DFT results

InGa2AlO6 (R3) was studied in HSE06@PBE, where its calculated smallest direct gap equals 4.097 eV.

Within GLLB-SC, GeBi₂Sb₂S₇ (P-3m1) is found to have a calculated smallest direct gap of 0.974 eV.

Within r²SCAN, ScCu₂GaO₄ (P-3m1) (-1.6% [0001] uniaxial strain) is found to have a calculated smallest direct gap of 2.073 eV.

PbSnP₂ (R3m) was studied in HSE06@PBE, where its calculated smallest direct gap equals 1.224 eV.

Within GGA-PBEsol, Pb₃S₂Se (Immm) (+1.5% uniaxial deformation along [100], cell otherwise fixed) is found to have a calculated smallest direct gap of 0.223 eV.

Sn2Ge2SeTe3 (Cm) (+1.6% uniaxial strain along [001]) was studied in r²SCAN, where its calculated smallest direct gap equals 0.538 eV.

Experimentally, GaAs (F-43m) has a band gap of 1.42 eV (298 K, direct). wurtzite GaAs (P63mc) was studied in HSE, where its calculated smallest direct gap equals 1.137 eV.

Measurements on unstrained InP (sphalerite, F-43m) find a band gap of 1.3 eV. Within HSE06@PBE, zinc-blende InP (F-43m) (-0.75% uniaxial strain along [110]) is found to have a calculated smallest direct gap of 1.232 eV.

Within PBE+D3(BJ), rhombohedral MoS₂ (applied [0001]–[11-20] shear of +2.25%) is found to have a calculated smallest direct gap of 1.760 eV.

Within TASK, Sr2ZrTiO6 (Fm-3m) is found to have a calculated smallest direct gap of 3.448 eV.

KLiTaNbO6 (C2) was studied in optB88-vdW, where its calculated smallest direct gap equals 3.692 eV.

Within HSE06@PBE, Ga₄TeSe₂S (P3m1) is found to have a calculated smallest direct gap of 1.004 eV.

Within mBJ, CaSnO3 (Pm-3m) (on the lattice of CaTiO3) is found to have a calculated smallest direct gap of 6.329 eV.

Ce₃HfO₈ (C2/m) was studied in r²SCAN, where its calculated smallest direct gap equals 2.230 eV.

Within HSE06@PBE, W3MoS2Se6 (Pm) (+4.5% uniaxial strain along [010]) is found to have a calculated smallest direct gap of 1.655 eV.

Within PBE0, ScB₅N₆ (P-62m) (with the lattice vectors of AlB₅N₆) is found to have a calculated smallest direct gap of 4.150 eV.

Within PBE+U+D3, lautite (CuAsS) (Pnma) (remark: doubtful: the gap is so narrow that the bands may be crossed or inverted) is found to have a calculated smallest direct gap of 0.355 eV.

Within GGA-PBE, Tl₂Cd₂Cl₃I₃ (P-4m2) is found to have a calculated smallest direct gap of 1.480 eV.

HfZrTi₂O₈ (Pmmm) (-2% (001) biaxial strain) was studied in GGA-PBE, where its calculated smallest direct gap equals 1.964 eV.

Within GGA-PBEsol, GaIn₃O₆ (R3) (with the lattice vectors of ScIn₃O₆) is found to have a calculated smallest direct gap of 1.117 eV.

As measured, unstrained BaFBr (P4/nmm) has an optical gap of 7.6 eV (excitation spectrum threshold). Within HSE, matlockite-type BaFBr (P4/nmm) (+1.2% uniaxial strain along [110]) is found to have a calculated smallest direct gap of 6.067 eV.

thortveitite-type Cd2As2O7 (C2/m) was studied in SCAN, where its calculated smallest direct gap equals 2.313 eV.

Sr2PbTiO6 (I4/m) was studied in HSE, where its calculated smallest direct gap equals 3.217 eV.

LiNa2CuSe2 (P-6m2) was studied in rVV10, where its calculated smallest direct gap equals 0.250 eV.

Measurements on unstrained Se (P3221) find a smallest direct gap of 1.95 eV (at an unstated temperature). Within HSE06@PBE, Se (P3₁21) (+1.5% (0001) biaxial strain) is found to have a calculated smallest direct gap of 1.270 eV.

Within GGA-PBEsol, MgPbS₂ (Pmmn) (+2% uniaxial deformation along [100], cell otherwise fixed) is found to have a calculated smallest direct gap of 1.485 eV.

PbGeF8 (C2/m) (on the lattice of SnGeF8) was studied in PBE0, where its calculated smallest direct gap equals 5.140 eV.

Within GW (G0W0@LDA), cubic perovskite KNbO₃ (+2% (001) biaxial strain) is found to have a calculated smallest direct gap of 3.180 eV.

When unstrained CdSnO3 (Pnma) is measured, the band gap is 3.0 eV (powder). CdSnO₃ (C2/m) (-1.2% [010] uniaxial strain) was studied in TPSS, where its calculated smallest direct gap equals 0.878 eV.

Within HSE06@PBE, SrGaGeH (P3m1) (-1% (10-10) biaxial strain) is found to have a calculated smallest direct gap of 0.964 eV.

ZrI₄ (P2/c) (-2.4% [100] uniaxial strain) was studied in HSE, where its calculated smallest direct gap equals 2.607 eV.

Within B3LYP, ZrS2 (P-3m1) (-1.5% biaxial strain in the (0001) plane) is found to have a calculated smallest direct gap of 2.662 eV.